Formula  Symmetry  System  Theory  Remark  Result  experiment
monoclinic InSe  -  -  DFT-LDA  -  calculated energy band gap 0.43 eV  InSe (layered bulk crystal, polytype not specified, R3m): band gap = 1.35 eV (optical transmission)
Mn3Ag2Cu5  P4/mmm  -  DFT (PBEsol)  -  cell parameter a 2.816 Å; c-axis lattice parameter 16.57 Å; ρ 8.826 g/cc; mean nearest-neighbour (NN) spacing 2.572 Å; minimum first-shell coordination distance d_min of Mn 2.528 Å; maximum distance from Mn to its first-shell neighbors 3.143 Å  -
rutile-type ZrO₂  P4₂/mnm, #136  -0.5% isotropic strain within the (001) plane  rigid-ion Morse (force field)  -  strain energy 0.896 meV per atom; mean biaxial stress (tension positive) -2.255 GPa  -
ordered In₀.₅Ga₀.₂₅Al₀.₂₅Sb  Pmm2, #25  -  r2SCAN meta-GGA  -  average volume per atom 32.1 Å3/atom  -
PbSnSeTe  R3m, #160  under 1 GPa  PET-OMAD-S (machine-learned potential)  -  average volume per atom 29.1 Å3/atom  -
KAu₂Br₃  Cmcm, #63  -  PET-OMAD-S (machine-learned potential)  -  E_form -0.58 eV per atom  -
FeCoMn  P3m1, #156  -  DFT-LDA  -  electronic DOS in a window of about ±0.2 eV centered on the Fermi energy 1.428 states/eV per atom; average Fermi velocity 2.874 10⁵ m/s; maximum atom-resolved spin moment 0.004 Bohr magnetons  -
B2 RhAl  Pm-3m  -  r2SCAN meta-GGA  without LO-TO splitting  top zone-centre optical mode 293 1/cm  -
MgCr₂Te₄  Fd-3m, #227  under 5 GPa  AM05  -  average volume per atom 25.5 Å3/atom  -
Nb₃TiO₈  P2/m, #10  uniaxially strained by -1.5% along [001]  DFT (PBEsol)  -  average volume per atom 11.3 Å3/atom  -
NaTi2V6O13  P1  -  PBE+U  -  cell parameter a 6.526 Å; lattice parameter b 6.556 Å; c-axis lattice parameter 6.605 Å  -
Ti3Nb3Al2C4  P-3m1  -  optB86b-vdW  doubtful: it includes the strain energy of another functional's geometry  E_form -0.72 eV per atom  -
1T-NbSe₂  P-3m1, #164  constrained to the CrSe₂ lattice  rVV10  -  electronic DOS in a window of about ±0.2 eV centered on the Fermi energy 0.725 states/eV per atom; average Fermi velocity 3.915 10⁵ m/s  -
Hg2SSe  Cm  -  DFT (PBEsol)  -  cell parameter a 15.70 Å; lattice parameter b 4.250 Å; c-axis lattice parameter 7.365 Å; ρ 7.830 g/cc; mean nearest-neighbour (NN) spacing 2.577 Å; conventional unit cell angle β 117.9 deg  -
delta3-MoN  -  uniaxially strained by -3% along [0001]  DFT (PBEsol)  -  σ_uniaxial (tensile > 0) -18.34 GPa  -
Ce₃Tl  Pm-3m, #221  +1% isotropic strain within the (001) plane  r2SCAN meta-GGA  -  magnetization M 1.22 μB/atom  -
TiZr₂TaSe₈  C2/m, #12  +1.5% isotropic strain within the (100) plane  PBE+D3(BJ)  doubtful: the average over energy may be far from the value at the Fermi level itself, and can even change the other way  electronic DOS in a window of about ±0.4 eV centered on the Fermi energy 0.358 states/eV per atom  -
TaNbCrC₃  Imm2, #44  -  DFT (PBEsol)  -  average volume per atom 10.3 Å3/atom  -
Cd2Zn6S6TeSe  Pm  +3% biaxial strain in the (100) plane  DFT (PBEsol)  -  CBM effective mass 0.12 m₀  -
AgAl  P-6m2, #187  +2.4% [0001] uniaxial strain, lateral dimensions fixed  SCAN  -  calculated energy band gap 0.00 eV  -
CaSc₂Si₂O₈  P-3c1, #165  -1.6% isotropic strain within the (0001) plane  DFT (PBE)  -  cell parameter a 5.284 Å; c-axis lattice parameter 15.73 Å; ρ 2.742 g/cc; mean nearest-neighbour (NN) spacing 1.745 Å; minimum first-shell coordination distance d_min of Ca 2.416 Å; maximum distance from Ca to its first-shell neighbors 2.416 Å  -
Rb₂S  Fm-3m, #225  constrained to the K₂S lattice  DFT (PBE)  -  static k value 5.4  -
W₃SeO₁₂  Pmmm, #47  -  DFT (PBE)  -  average volume per atom 13.4 Å3/atom  -
NaNbO₃  R3m, #160  +1.6% isotropic strain within the (0001) plane  DFT (PBEsol)  -  average volume per atom 12.6 Å3/atom  unstrained NaNbO3 (Pbcm): volume = 11.89 Å³/atom (diffraction)